Computed values

When HfTiO4 (Pc) (-0.5% uniaxial strain along [100]) is calculated with PBE, the mean atomic volume is 11.0 Å³ per atom. When YSc6N7 (C2/m) (+1% biaxial strain in the (010) plane) is calculated with PBEsol, the mean atomic volume is 11.8 Å³ per atom. We ran GFN1-xTB (tight binding) on ordered Si<sub>0.5</sub>Ge<sub>0.5</sub> (Pmma) and found that its mean atomic volume is 23.0 Å³ per atom. When Cu2Sb (P4/nmm) (-1.5% uniaxial strain along [110]) is calculated with PBEsol, the mean atomic volume is 15.7 Å³ per atom. Experiment gives unstrained Cu2Sb (P4/nmm) a volume of 16.28 Å³/atom (diffraction). When Cu1 Mg1 O2 (Pmn2<sub>1</sub>) is calculated with PBEsol, the mean atomic volume is 11.5 Å³ per atom. We ran Tersoff (force field) on BC8 C and found that its mean atomic volume is 5.5 Å³ per atom. Experimentally, C (Fd-3m) has a volume of 5.67 Å³/atom (303 K, diffraction). When MnCl2 (C2/m) is calculated with rev-vdW-DF2, the mean atomic volume is 22.2 Å³ per atom. We ran PBE on Na3HfF8 (Cmcm) and found that its mean atomic volume is 16.2 Å³ per atom.